Simulation summary

Pb2O3 in P21/c by DFT-PBEsol (remark: doubtful) → low-frequency dielectric constant 29.6 [expt.: static permittivity = 15 (powder, 300 K, dielectric measurement)]
Ca$_2$CdO$_3$ in P$\bar{3}$m1, #164, in the Ca$_2$MgO$_3$ lattice by DFT-r2SCAN → low-frequency dielectric constant 11.5